Calculated properties

## La$_{2}$Rh$_{5}$Ga$_{2}$Sn (space group P4/mbm, No. 127)
r2SCAN meta-GGA results
states at Fermi level with spin-orbit coupling: 0.29 per eV per atom

## LaRh(BO$_{3}$)$_{2}$ (space group R$\bar{3}$, No. 148)
r2SCAN meta-GGA results
elastic constant (C11): 287 GPa
elastic constant (C12): 140 GPa
elastic constant (C13): 126 GPa
elastic constant (C33): 174 GPa
elastic constant (C44): 48.3 GPa
elastic constant (C14): 32.6 GPa

## NiAg$_{3}$Au$_{12}$ (space group P4/mmm, No. 123)
r2SCAN meta-GGA results
volume: 17.0 Å³ per atom

## Ni$_{2}$Pd$_{6}$Au (space group C2/m, No. 12)
r2SCAN meta-GGA results
magnetisation: 0.32 T
spin polarisation at Fermi level: -66 %

## beta-MgSO$_{4}$
r2SCAN meta-GGA results
energy of formation: -2.11 eV per atom
measured: formation enthalpy = -2.22 eV/atom (powder, 298.15 K, HCl solution calorimetry by Ko and Daut)

## Mg$_{2}$Ni$_{3}$Ga (space group R$\bar{3}$m, No. 166)
r2SCAN meta-GGA results
field gradient Vzz (Mg): -0.47 ×10²¹ V/m²
field gradient's asymmetry (Mg): 0.00
quadrupole coupling size (Mg): 2.25 MHz
highest NQR line (Mg): 0.675 MHz
field gradient Vzz (Ni): -4.75 ×10²¹ V/m²
field gradient's asymmetry (Ni): 0.39

## Ca$_{2}$LaMoO$_{6}$ (space group P$\bar{1}$, No. 2)
r2SCAN+U results
mean Bader basin volume (Ca): 12.5 Å³
mean Bader basin volume (La): 20.0 Å³
mean Bader basin volume (Mo): 9.5 Å³
mean Bader basin volume (O): 16.0 Å³

## Ca4PdAg (space group C2/c)
r2SCAN meta-GGA results
plasma frequency: 3.04 eV
rms Fermi velocity: 4.45 ×10⁵ m/s
resistivity times mean free path: 25.1 ×10⁻¹⁶ Ω m²
lowest plasma frequency: 2.58 eV
highest plasma frequency: 3.59 eV
resistivity times mean free path along best axis: 18.8 ×10⁻¹⁶ Ω m²